Calculated properties

BiHg3Se4Br [P63mc]; DFT (r2SCAN); electronic part of the relative permittivity at the r²SCAN level: 9.15
CaSO4 [P3121]; DFT (r2SCAN); electronic part of the relative permittivity at the r²SCAN level: 2.62 [observed: CaSO4 (anhydrite, Cmcm): electronic permittivity 2.5 (polycrystal, at optical frequencies)]
ZrBeSiO5 [P2_1/c]; DFT (r2SCAN); electronic part of the relative permittivity at the r²SCAN level: 3.73
Sb2Si3S6 [I-43m]; DFT (r2SCAN); electronic part of the relative permittivity at the r²SCAN level: 6.09
GaBa3Na3As4 [P6_3mc]; DFT (r2SCAN); electronic part of the relative permittivity at the r²SCAN level: 7.92
BaZrSe2S [Pnma]; DFT (r2SCAN); electronic part of the relative permittivity at the r²SCAN level: 7.74
ZnAl2Se4 (zinc aluminum selenide) [Cm]; DFT (r2SCAN); electronic part of the relative permittivity at the r²SCAN level: 4.75
CrVO4-type aluminum phosphate; DFT (r2SCAN); electronic part of the relative permittivity at the r²SCAN level: 2.81 [observed: AlPO4 (P3221): electronic permittivity 2.35 (along c, optical value quoted from Weber's handbook)]
Bi2O3 [P42/m]; DFT (r2SCAN); electronic part of the relative permittivity at the r²SCAN level: 5.68
InKSe2 [I4/mcm]; DFT (r2SCAN); electronic part of the relative permittivity at the r²SCAN level: 5.40
Zr3HfO8 [P-1]; DFT (r2SCAN); electronic part of the relative permittivity at the r²SCAN level: 4.78
BaO [I-43d]; DFT (r2SCAN); electronic part of the relative permittivity at the r²SCAN level: 3.71 [observed: BaO (Fm-3m): electronic permittivity 3.9 (square of refractive index)]
SnZrS3 [Pnma]; DFT (r2SCAN); electronic part of the relative permittivity at the r²SCAN level: 8.49
ramsdellite titanium dioxide [Pnma]; DFT (r2SCAN); electronic part of the relative permittivity at the r²SCAN level: 5.73 [observed: TiO2 (rutile, P42/mnm): electronic permittivity 7]
Sc2Be3Sr2B2O11 [I-4m2]; DFT (r2SCAN); electronic part of the relative permittivity at the r²SCAN level: 3.37
VNbO5 [P4_2/m]; DFT (r2SCAN); electronic part of the relative permittivity at the r²SCAN level: 4.75
Tl2Hg3Cd5Te9 [Cm]; DFT (r2SCAN); electronic part of the relative permittivity at the r²SCAN level: 10.49
Y2O3 (yttrium oxide) [Fddd]; DFT (r2SCAN); electronic part of the relative permittivity at the r²SCAN level: 3.54 [observed: Y2O3 (Ia-3): electronic permittivity 3.72 (square of refractive index)]
boron oxide-II; DFT (r2SCAN); electronic part of the relative permittivity at the r²SCAN level: 2.89
AlBO3 (aluminum orthoborate) [I-4m2]; DFT (r2SCAN); electronic part of the relative permittivity at the r²SCAN level: 3.12
rhombohedral antimony selenide; DFT (r2SCAN); electronic part of the relative permittivity at the r²SCAN level: 22.94 [observed: Sb2Se3 (Sb2S3 type, Pnma): electronic permittivity 15.1 (single crystal, along c, 90 K, infrared reflectivity)]
VGa3O7 [C2]; DFT (r2SCAN); electronic part of the relative permittivity at the r²SCAN level: 4.21
Bi3Ba4KO [I4/mcm]; DFT (r2SCAN); electronic part of the relative permittivity at the r²SCAN level: 7.79
MgSiO3 [C2/m]; DFT (r2SCAN); electronic part of the relative permittivity at the r²SCAN level: 3.01 [observed: MgSiO3 (Pbca): electronic permittivity 2.69 (along b, 60 K, polarised infrared reflectance)]
Ti3Zn2O8 [P3]; DFT (r2SCAN); electronic part of the relative permittivity at the r²SCAN level: 3.83
ErLiO2 [I4_1/amd]; DFT (r2SCAN); electronic part of the relative permittivity at the r²SCAN level: 3.53
AlGaMg6Li6P8 [F-43m]; DFT (r2SCAN); electronic part of the relative permittivity at the r²SCAN level: 6.44
Rb5CsTe3 [Pnma]; DFT (r2SCAN); electronic part of the relative permittivity at the r²SCAN level: 3.52
Zn2MgO3 [Immm]; DFT (r2SCAN); electronic part of the relative permittivity at the r²SCAN level: 4.10
calcium metaborate(I); DFT (r2SCAN); electronic part of the relative permittivity at the r²SCAN level: 2.73
Si3As2 [P6_3/mmc]; DFT (r2SCAN); electronic part of the relative permittivity at the r²SCAN level: 5.48
ZnCa5O6 [C2/m]; DFT (r2SCAN); electronic part of the relative permittivity at the r²SCAN level: 3.74